Simulation summary

Within HSE06@PBE, a nanosheet of zinc monoselenide [P4/nmm] (4L) is found to have a calculated band gap of 2.7 eV. In experiments on bulk ZnSe (cubic, F-43m), the band gap is 2.6 eV.
the Al3AuCo (11-20) surface [P3m1] (8.2 Å slab) was studied in GGA-PBE, where its calculated band gap equals 0.0 eV.
Within r²SCAN, the HgY (110) surface [Pm-3m] (10.4 Å slab) is found to have a calculated band gap of 0.0 eV.
ordered CdSe0.5Te0.5 [P4/nmm] was studied in WC, where its calculated band gap equals 0.0 eV.
Within GW (G₀W₀@PBEsol), Li3PS4 [I-42m] is found to have a calculated band gap of 4.4 eV.
Within HSE03, NaAs [P212121] is found to have a calculated band gap of 1.0 eV.
MoW2Si6 [C222] was studied in HSE06, where its calculated band gap equals 0.4 eV.
Within HSE06, the zincblende hafnium(IV) carbide (110) surface (10.7 Å slab) is found to have a calculated band gap of 0.8 eV.
NbTa2Ti3C6 [P2/m] was studied in GGA-PBEsol, where its calculated band gap equals 0.0 eV.
A nanosheet of MoSeTe [P63mc] (3L) was studied in HSEsol, where its calculated band gap equals 0.5 eV.
dicalcium cuprate [Immm] was studied in r²SCAN, where its calculated band gap equals 0.0 eV. Experimentally, it has a band gap of 1.7 eV (electron spectroscopy).
Within HSE06@PBE, the anatase-type zirconium oxide (001) surface [I41/amd] (13.5 Å slab) is found to have a calculated band gap of 5.1 eV. When bulk ZrO2 (phase not stated) is measured, the band gap is 5.8 eV.
Within HSE06@PBE, the (11-20) surface of 2H-SiC [P63mc] (10.8 Å film, hydrogen-capped) is found to have a calculated band gap of 3.8 eV. As measured, bulk SiC (2H, P63mc) has a band gap of 3.2 eV.
Within LDA (VWN), the SnLa3 (111) surface [Pm-3m] (5.8 Å slab) is found to have a calculated band gap of 0.0 eV.
Within PBE0@PBE, a nanosheet of ordered ZrSe1.5S1.5 [Pm] (2L) (remark: doubtful: the step to a band edge, which was taken from another method's bands, may not hold here) is found to have a calculated band gap of 1.9 eV.
Within HSE06@PBE, the (110) surface of CsRbCl2 [P4/mmm] (6.7 Å film) is found to have a calculated band gap of 5.8 eV.
GaAl2N3 [Cm] was studied in HSE06@PBE, where its calculated band gap equals 4.7 eV. As measured, GaAl2N3 (alloy, P63mc) has a band gap of 4.87 eV (film, optical transmittance and reflectance).
Within revPBE+D3(BJ), the Hg2CdTe3 (010) surface [Imm2] (6.9 Å slab) is found to have a calculated band gap of 1.4 eV.
the ordered CdS0.6Se0.4 (11-20) surface [R3m] (6.3 Å slab) was studied in GGA-PBE, where its calculated band gap equals 1.7 eV.
Cr3V3Si2 [R32] was studied in GGA-PBEsol, where its calculated band gap equals 0.0 eV.
Within HSE06, ordered Ga1.5Al0.5O3 [R3] is found to have a calculated band gap of 4.8 eV. In the lab, Ga1.5Al0.5O3 (alloy, monoclinic beta, C2/m) shows a band gap of 5.15 eV (film, XPS energy loss onset).
Within HSE06@PBE, the (110) surface of zinc-blende CdS [F-43m] (10.3 Å film) is found to have a calculated band gap of 2.5 eV. In experiments on bulk CdS (cubic, F-43m), the band gap is 2.5 eV (298 K).
Within GGA-PBE, the (001) surface of Ti [Fm-3m] (18.3 Å film) is found to have a calculated band gap of 0.0 eV. As measured, bulk Ti (P63/mmc) has a band gap of 0 eV (a metal, no gap).
the theta-aluminium oxide (100) surface (17.4 Å slab) was studied in HSE06+D3(BJ), where its calculated band gap equals 5.9 eV. As measured, bulk Al2O3 (θ, C2/m) has a band gap of 7.4 eV.
A nanosheet of In3TeSeS [Cm] (3L) was studied in LDA, where its calculated band gap equals 0.6 eV.
Within GGA-PBE, the AlRu2Nb (110) surface [P4/mmm] (8.8 Å slab) is found to have a calculated band gap of 0.0 eV.
Within rSCAN, the magnesium telluride (110) surface [F-43m] (11.5 Å slab) is found to have a calculated band gap of 2.9 eV. As measured, bulk MgTe (F-43m) has a band gap of 3.6 eV.
Within revPBE, the ordered Sn0.5Ge0.5O2 (010) surface [P21/c] (4.6 Å slab) is found to have a calculated band gap of 1.7 eV.
Within GGA-PBE, the (11-20) surface of AuAlO2 [R-3m] (5.8 Å film) is found to have a calculated band gap of 0.8 eV.
Within PBE+D3(BJ), the ordered NaBr0.5Cl0.5 (110) surface [P4/mmm] (14.4 Å slab) is found to have a calculated band gap of 4.7 eV.
Within HSE06, the Al2InPAs2 (100) surface [Imm2] (8.2 Å slab) is found to have a calculated band gap of 1.9 eV.
Within GGA-PBE, the Al2Ti (100) surface [Cmmm] (11.8 Å slab) is found to have a calculated band gap of 0.0 eV.